Calculated properties

Within HSEsol+SOC, Co2PtSi2 (space group P4/mbm, no. 127) is found to have a DOS near EF (about ±0.2 eV) of 0.407 states/eV per atom.
Within SCAN, Ga3SbTe2 (space group P-3m1, no. 164) is found to have a DOS near EF (about ±0.2 eV) of 0.355 states/eV per atom.
Within DFT-r2SCAN, MoNbSiGe (space group Pmm2, no. 25) is found to have a DOS near EF (about ±0.2 eV) of 0.516 states/eV per atom.
ZnPdLa2As2O2 (space group P-4m2, no. 115) ((110)-plane biaxial strain: +1.6%) was studied in DFT-r2SCAN, where its DOS near EF (about ±0.2 eV) equals 0.451 states/eV per atom, its E(ε) − E(0) equals 3.783 meV/atom and its average in-plane stress (tensile positive) equals 1.968 GPa.
TaHfVN3 (space group P-6) was studied in optB88-vdW, where its DOS near EF (about ±0.2 eV) equals 0.355 states/eV per atom.
GaLaSiN (space group P4/nmm, no. 129) was studied in optB88-vdW, where its DOS near EF (about ±0.2 eV) equals 0.410 states/eV per atom.
Within BEEF-vdW, FeC2N2S2 (space group C2/m, no. 12) (under uniaxial strain of +1.5% in the [100] direction, other dimensions fixed) (remark: not the ground state) is found to have a DOS near EF (about ±0.2 eV) of 0.417 states/eV per atom, a spin polarisation in the vicinity of the Fermi level of -100 %, a largest local magnetic moment (spin contribution) of 3.457 μB, an E(ε) − E(0) of 0.937 meV/atom and a uniaxial stress (tension positive) of 1.667 GPa. When unstrained FeC2N2S2 (C2/m) is measured, the ordered moment is 4.95 μB (for Fe, 10 K, neutron powder diffraction).
Within PBEsol+SOC, TaPt (space group P4/nmm) (-3% biaxial strain in the (100) plane) is found to have a DOS near EF (about ±0.2 eV) of 0.517 states/eV per atom and an average electron speed at the Fermi level of 5.075 10⁵ m/s.
L12 Ni3Mn (space group Pm-3m, no. 221) was studied in DFT-r2SCAN, where its DOS near EF (about ±0.2 eV) equals 0.482 states/eV per atom, its average electron speed at the Fermi level equals 4.689 10⁵ m/s, its spin polarisation in the vicinity of the Fermi level equals -24.60 % and its largest local magnetic moment (spin contribution) equals 3.620 μB. When it is measured, the ordered moment is 3.18 μB (powder, for Mn, ordered, W = 0.905, neutron diffraction).
Within DFT-PBEsol, CsCl-type HfCo (remark: not the ground state) is found to have a DOS near EF (about ±0.2 eV) of 1.083 states/eV per atom, an average electron speed at the Fermi level of 3.849 10⁵ m/s, a spin polarisation in the vicinity of the Fermi level of -13.86 % and a largest local magnetic moment (spin contribution) of 0.468 μB.
L12 Co3Ti (space group Pm-3m, no. 221) ((110) biaxial strain, ε∥ = +2.4%, ε⊥ = 0) was studied in BLYP+SOC, where its DOS near EF (about ±0.2 eV) equals 1.180 states/eV per atom, its largest local magnetic moment (spin contribution) equals 1.102 μB and its magnitude of the largest atomic orbital magnetic moment equals 0.062 μB.
Within DFT-r2SCAN, InGa2NSb2 (space group Cm) is found to have a DOS near EF (about ±0.2 eV) of 0.140 states/eV per atom.
RuIr2 (space group P-3m1) was studied in DFT-HSE06, where its DOS near EF (about ±0.2 eV) equals 0.674 states/eV per atom and its average electron speed at the Fermi level equals 8.065 10⁵ m/s.
Within DFT-PBEsol, Sn3Si6C (space group Imm2, no. 44) is found to have a DOS near EF (about ±0.2 eV) of 0.134 states/eV per atom, a polycrystalline shear modulus in the Voigt-Reuss-Hill approximation of 41.13 GPa, a VRH Young's modulus of 105.4 GPa, a Poisson's ratio from the Hill-averaged bulk and shear moduli of 0.281, a theoretical Vickers hardness (Hv, empirical model) of 6.211 GPa and an aggregate compressional wave velocity VP of 5.712 km s⁻¹.
NbSi2 (space group Cmcm) was studied in SG4, where its DOS near EF (about ±0.2 eV) equals 0.427 states/eV per atom.
VMo2ZrSi4 (space group Pmm2, no. 25) was studied in AM05, where its DOS near EF (about ±0.2 eV) equals 0.618 states/eV per atom.
Within DFT-PBEsol, HfZrBi (space group I4/mmm) is found to have a DOS near EF (about ±0.2 eV) of 0.779 states/eV per atom, a stiffness matrix element C11 of 112.1 GPa, a stiffness matrix element C12 of 86.82 GPa, a stiffness matrix element C13 of 89.01 GPa, a stiffness matrix element C33 of 201.2 GPa and a stiffness matrix element C44 of -5.41 GPa.
Within DFT-PBEsol, NbPdSi (space group I4mm) is found to have a DOS near EF (about ±0.2 eV) of 0.574 states/eV per atom, an average electron speed at the Fermi level of 3.588 10⁵ m/s, a polycrystalline shear modulus in the Voigt-Reuss-Hill approximation of 60.12 GPa, a VRH Young's modulus of 164.1 GPa, a stiffness matrix element C11 of 253.0 GPa and a stiffness matrix element C12 of 190.7 GPa.
Within DFT-r2SCAN, TiZrCrMo3 (space group R3m) (remark: doubtful: the average over energy may be far from the value at the Fermi level itself, and can even change the other way) is found to have a DOS near EF (about ±0.2 eV) of 0.554 states/eV per atom.
Within r2SCAN+SOC, ordered Zr0.5Ti1.5C (space group Pm, no. 6) is found to have a DOS near EF (about ±0.2 eV) of 0.604 states/eV per atom.
AgMgY4 (space group P4/mmm, no. 123) was studied in DFT (LDA), where its DOS near EF (about ±0.2 eV) equals 1.617 states/eV per atom.
Within DFT-PBEsol, B19 AuTi martensite ((001)-plane biaxial strain: +0.5%) (remark: doubtful: the average over energy may be far from the value at the Fermi level itself, and can even change the other way) is found to have a DOS near EF (about ±0.2 eV) of 0.985 states/eV per atom.
Zn2PdCa2 (space group Immm, no. 71) was studied in N12, where its DOS near EF (about ±0.2 eV) equals 0.593 states/eV per atom.
ScGd3S (space group Pm-3m, no. 221) was studied in optB86b-vdW+U, where its DOS near EF (about ±0.2 eV) equals 1.360 states/eV per atom, its spin polarisation in the vicinity of the Fermi level equals -10.94 % and its largest local magnetic moment (spin contribution) equals 7.016 μB.
Within MS2, CoRuTa (space group P6_3/mmc, no. 194) (uniaxially strained by +1.5% along [0001]) is found to have a DOS near EF (about ±0.2 eV) of 0.585 states/eV per atom.
RhCu4Al3 (space group P3m1) was studied in AM05, where its DOS near EF (about ±0.2 eV) equals 0.359 states/eV per atom.
Within DFT-r2SCAN, NiNbGe (space group I4/mmm, no. 139) is found to have a DOS near EF (about ±0.2 eV) of 0.690 states/eV per atom, an orientationally averaged unscreened plasma frequency of 3.048 eV, a free-carrier plasma energy in the ab plane of 2.673 eV, a ħω_p,c of 3.684 eV, a ρ × λ (directional average) of 16.08 10⁻¹⁶ Ω m² and an ab-plane ρ × λ of 20.26 10⁻¹⁶ Ω m².
Within HSE12s, ordered RuGe0.4Si0.6 (space group P4/mmm, no. 123) is found to have a DOS near EF (about ±0.2 eV) of 0.102 states/eV per atom.
PbP (space group R3m, no. 160) was studied in optB88-vdW, where its DOS near EF (about ±0.2 eV) equals 0.251 states/eV per atom and its average electron speed at the Fermi level equals 5.029 10⁵ m/s.
Ir2Zr2Ca (space group I4/mmm, no. 139) was studied in HISS, where its DOS near EF (about ±0.2 eV) equals 0.508 states/eV per atom.
AlCu2Ir (space group P2/m, no. 10) was studied in DFT-r2SCAN, where its DOS near EF (about ±0.2 eV) equals 0.347 states/eV per atom, its average electron speed at the Fermi level equals 6.416 10⁵ m/s, its orientationally averaged unscreened plasma frequency equals 6.128 eV and its ρ × λ (directional average) equals 10.29 10⁻¹⁶ Ω m².
Ni5As (space group Cmmm, no. 65) was studied in DFT-PBEsol, where its DOS near EF (about ±0.2 eV) equals 1.347 states/eV per atom, its spin polarisation in the vicinity of the Fermi level equals -8.60 %, its polycrystalline shear modulus in the Voigt-Reuss-Hill approximation equals 73.87 GPa, its VRH Young's modulus equals 199.1 GPa, its largest local magnetic moment (spin contribution) equals 0.053 μB and its Poisson's ratio from the Hill-averaged bulk and shear moduli equals 0.347.